First-principles data

With DFT-PBE, we obtain for magnetite (Fe$_3$O$_4$) (remark: not the ground state) an average volume per atom of 11.0 Å3/atom. Experiment gives it a volume of 10.57 Å³/atom (diffraction).

Calculations on PbSiC$_2$ (R3m) (biaxial ε$_∥$ = -2%, (0001) plane) with DFT-PBE yield an electron effective mass of 0.26 m_e.

With DFT-PBEsol, we obtain for FeNi$_3$ (R$\bar{3}$m) (under an applied pressure of 12 GPa) a unit-cell parameter a of 2.416 Å, a c of 23.81 Å, a crystallographic density D$_x$ of 9.599 g/cm3, a mean nearest-neighbour (NN) spacing of 2.416 Å, a shortest Fe–X distance (X in the first shell) of 2.416 Å and a longest Fe bond length in the first coordination shell of 2.425 Å.

Calculations on Pb$_2$SbNbO$_6$ (Pmm2) with DFT-PBE yield an electron effective mass of 0.52 m_e.

Calculations on a sheet of In2SeS with DFT-PBEsol yield an in-plane ⟨Y$_{2D}$⟩ of 52.03 N/m.

With DFT-PBEsol, we obtain for Ti$_2$ZrBa$_3$O$_9$ (P$\bar{3}$m1) an average volume per atom of 13.2 Å3/atom.

Calculations on TiZr$_2$HfO$_8$ (Cmm2) (biaxial ε$_∥$ = -4.5%, (001) plane) with mBJ yield a hole eff. mass (directional harmonic avg.) of 2.352 m_e.

With DFT-PBEsol, we obtain for R-Nb$_2$O$_5$ (uniaxial strain ε = +1% along [100]) an electron effective mass of 0.58 m_e. Experiment gives Nb2O5 (α) an electron mass of 4 m_e (oxygen-deficient, n-type, Seebeck effect).